DFT results

rock-salt MgS (Fm-3m) by rev-vdW-DF2 → mean atomic volume 17.7 Å³ per atom; vs experiment: volume = 17.61 Å³/atom (diffraction)
rhombohedral rubidium metaborate (#167) by rev-vdW-DF2 → computed minimum direct energy gap 3.96 eV
villiaumite (sodium fluoride) by rVV10 → mean atomic volume 12.4 Å³ per atom; vs experiment: volume = 12.44 Å³/atom (303 K, diffraction)
orthorhombic Ga2 Ge1 S6 Sn1 (#43) by DFT (PBE) → mean atomic volume 25.4 Å³ per atom; vs experiment: volume = 23.79 Å³/atom (298 K, diffraction)